Simulation summary

[r2SCAN+rVV10] V2O5 (space group C2/m), element: Li: mean binding energy of lithium in the interstices = 3.76 eV per atom, average Li intercalation voltage = 3.76 V, volume increase of the Li-filled structure relative to the unfilled host = 2.8 %, lithium atoms accommodated per host formula unit = 0.5, energy of the Li-filled structure relative to competing phases = 25 meV/atom
[r2SCAN+rVV10] Cs2ZrCl4F2 (space group C2/m): mass per unit volume = 3.43 g/cm3, E_hull (compound itself excluded from the hull) = 38 meV/atom, cohesive energy (E_coh) = 4.44 eV per atom
[r2SCAN+rVV10] CuKTe (space group No. 194): bulk modulus B0 = 35 GPa
[HSE] Br3Li6N (space group No. 225): magnetic moment = 0.00 μB/atom
[r²SCAN] MnO4Re (space group No. 8): maximum local moment m_max = 3.97 μB, net magnetization = 0.00 T, FM stabilisation energy against the most favourable competing order = -28 meV per magnetic atom
[r2SCAN+rVV10] Mn2NiAl (space group I-4m2): magnetic moment = 0.22 μB/atom
[r²SCAN] ScAuSn (space group P63mc): mean atomic volume = 21.5 A^3/atom [observed: ScAuSn (F-43m): volume = 22.04 Å³/atom (diffraction)]
[r2SCAN+U+rVV10] CdI2-type I2V: calculated E_gap = 2.80 eV